Simulation summary

Task: estimate the r²SCAN result for Co1 Ni5 Si3 in Pnma.
Answer: average volume per atom 10.6 Å^3/atom

Q: What does r2SCAN+rVV10 give for Sb2Po2S in R-3m?
A: The B$_0$ is 35 GPa.

Task: estimate the r²SCAN result for L21 Cu$_2$TiAl.
Answer: average volume per atom 13.4 Å^3/atom
In experiments on it, the volume is 13.66 Å³/atom (diffraction).

Q: What does r²SCAN give for Ge2 Mn1 Pd1 in P31m (remark: the magnetic order is undecided)?
A: The maximum atomic magnetic moment μ$_{max}$ is 4.11 μ_B, the spontaneous magnetization is 0.63 T, the unsigned degree of spin polarisation at E$_F$ is 12 % and the min(E$_{non}$-FM) − E$_{FM}$ is 0.0 meV per magnetic atom.